crystal & space group & case & method & remark & result & lab value \\
\hline
Au3AgNi2 & P4/mmm & - & r2SCAN+rVV10 & - & atomic volume 14.9 Å³/atom & - \\
KLi2F3 & Immm & +1.6% biaxial strain in the (010) plane & HSE & without LO-TO splitting & highest phonon wavenumber at q = 0 (without LO–TO splitting) 446 cm⁻¹ & - \\
hexagonal Lu4C2SbAs & P-6m2, no. 187 & - & r²SCAN & - & theoretical density 9.857 g/cm³; mean NN distance 2.574 angstrom; a-axis length 3.576 angstrom; c 14.01 angstrom; average of the 3 shortest interatomic distances from the Lu site 2.433 angstrom & - \\
trigonal Sc3MoSn2N2 & P3m1, no. 156 & - & r²SCAN & - & density of electronic states g(E) within roughly 0.2 eV on either side of the Fermi level 0.344 states/eV per atom & - \\
BaSi2 & P4332 & -1% biaxial strain in the (111) plane & r²SCAN & - & atomic volume 25.1 Å³/atom & unstrained BaSi2 (P-3m1): volume = 25.20 Å³/atom (diffraction) \\
InGa5AlAs7 & R3m & - & r²SCAN & without LO-TO splitting & highest phonon wavenumber at q = 0 (without LO–TO splitting) 379 cm⁻¹ & - \\
tetragonal Y4NbV3Si4 & I-42m, no. 121 & - & PBEsol+DMFT & - & long-time d-shell moment in the paramagnet (maximum over sites) 0.334 μ_B; maximum instantaneous local moment of a d shell 1.930 μ_B; QP mass enhancement 1.120 & - \\
tetragonal FeRu3Al4 & P4/mmm, no. 123 & same cell size and shape as FeNi3Al4 & SCAN & - & density of electronic states g(E) within roughly 0.2 eV on either side of the Fermi level 0.665 states/eV per atom; near-EF spin polarization -18.52 %; largest local magnetic moment (spin contribution) 0.850 μ_B & - \\
YLuCu2Te4 & P2/m & - & r²SCAN & - & average of the 6 shortest interatomic distances from the Lu site 3.049 angstrom & - \\
rhombohedral MgIn4GaO8 & R3m, no. 160 & - & GGA-PBEsol & - & atomic volume 12.9 Å³/atom & - \\
monoclinic Sc2SiSe & C2/m, no. 12 & - & LAK & - & density of electronic states g(E) within roughly 0.4 eV on either side of the Fermi level 0.208 states/eV per atom & - \\
LaZnAs & P3m1 & - & SevenNet-0 (machine-learned potential) & - & elastic constant C44 20.35 GPa; polycrystalline Poisson's ratio ν (Hill average) 0.403; longitudinal wave velocity of the polycrystalline aggregate 3.493 km/s; transverse elastic wave velocity in the polycrystal 1.410 km/s; Debye temperature derived from elastic moduli 167.7 K & - \\
tetragonal AgInTe2 (silver indium telluride) & I-42d, no. 122 & (100) in-plane biaxial strain of -1.6% & GGA-PBEsol & - & atomic volume 32.6 Å³/atom & unstrained AgInTe2 (I-42d): volume = 33.02 Å³/atom (diffraction) \\
rock-salt zirconium carbide & - & [111] axis strained by +2%, remaining dimensions unchanged & HSE & - & density of electronic states g(E) within roughly 0.2 eV on either side of the Fermi level 0.105 states/eV per atom; E_strain 7.592 meV/atom; uniaxial stress (tension positive) 9.253 GPa & - \\
wurtzite-derived beryllium silicon nitride & - & (001) in-plane biaxial strain of -1.6% & GGA-PBEsol & - & E_strain 8.051 meV/atom; direction-averaged in-plane stress σip (positive for tension) -9.972 GPa & - \\
Na2Ca2AsP & P-4m2 & - & r²SCAN & - & total (electronic + ionic) dielectric constant 9.4 & - \\
SrAg5 & P6/mmm & -1.5% biaxial strain in the (11-20) plane & LAK & - & density of electronic states g(E) within roughly 0.2 eV on either side of the Fermi level 0.417 states/eV per atom & - \\
orthorhombic Ca2Rh3Pt2B4 & Fmmm, no. 69 & - & GGA-PBEsol & - & Debye temperature derived from elastic moduli 378.2 K & - \\
tetragonal Ca2PtAu & P4/mmm, no. 123 & - & GGA-PBEsol & without LO-TO splitting & highest phonon wavenumber at q = 0 (without LO–TO splitting) 246 cm⁻¹ & - \\
NiAlSb & F-43m & - & SevenNet-l3i5 (machine-learned potential) & - & enthalpy of formation -0.41 eV per atom & - \\
orthorhombic SrPd2As2 & Fmmm, no. 69 & - & GGA-PBEsol & - & computed VBM–CBM gap 0.00 eV & SrPd2As2 (I4/mmm): band gap = 0 eV (a metal, no gap) \\
rhombohedral CdSnO3 (cadmium metastannate) & R3c, no. 161 & - & PET-OMat-S (machine-learned potential) & - & incompressibility 145 GPa & CdSnO3 (phase not stated): bulk modulus = 185 GPa \\
rhombohedral La4Mg3Ga & R-3m, no. 166 & at 3 gigapascals & PET-OMAD-S (machine-learned potential) & without LO-TO splitting & highest phonon wavenumber at q = 0 (without LO–TO splitting) 219 cm⁻¹ & - \\
rhombohedral BaPd2Ge & R-3m, no. 166 & - & HSEsol & - & computed VBM–CBM gap 0.00 eV & - \\